{"compound": "CdI2", "system": "isolated sheet, in-plane strain: +2%, biaxial", "method": "HSE06@PBE", "calculated min. direct gap [eV]": 3.624}
{"compound": "NiZnN2Cl2", "space_group": "No. 38", "system": "under 2 GPa", "method": "rev-vdW-DF2", "atomic volume [A^3/atom]": 15}
{"compound": "Li3PbGaTe4", "space_group": "No. 215", "method": "PW91", "atomic volume [A^3/atom]": 32}
{"compound": "ordered Sn0.6Ge0.3Si0.1", "space_group": "No. 160", "method": "rSCAN", "remark": "doubtful: it includes the strain energy of another functional's geometry", "ΔH_f [eV/atom]": 0.1}
{"compound": "ordered Si0.5Sn0.5", "space_group": "No. 119", "system": "under 2 GPa", "method": "PET-OMAD-S (machine-learned potential)", "atomic volume [A^3/atom]": 21}
{"compound": "Na6S5O", "space_group": "No. 157", "system": "(0001)-plane biaxial strain: -1%", "method": "BLYP", "total energy per atom referenced to zero strain [meV atom⁻¹]": 0.910, "average in-plane stress (tensile positive) [GPa]": -0.615}
{"compound": "Cd3SSeTe", "space_group": "No. 156", "method": "DFT (PBE)", "remark": "doubtful", "elastic constant C44 [GPa]": 12.19, "polycrystalline Poisson's ratio ν (Hill average)": 0.363, "polycrystalline longitudinal sound velocity [km/s]": 3.389, "shear sound speed (polycrystalline) [km/s]": 1.573, "Debye temperature from elastic wave velocities [K]": 168.7}
{"compound": "EuH2", "space_group": "Pnma", "system": "+1.5% biaxial strain in the (001) plane", "method": "DFT (PBEsol)", "lattice parameter a [Å]": 6.021, "b-axis lattice constant [Å]": 3.682, "cell parameter along the c axis [Å]": 6.831, "volumetric mass density [g/cm³]": 6.754, "⟨d_NN⟩ [Å]": 2.346, "d_min(H–first shell) [Å]": 2.287, "measured": "EuH2 (Pnma): a = 6.239, b = 3.796, c = 7.196 Å (diffraction, on the paper's own axes)"}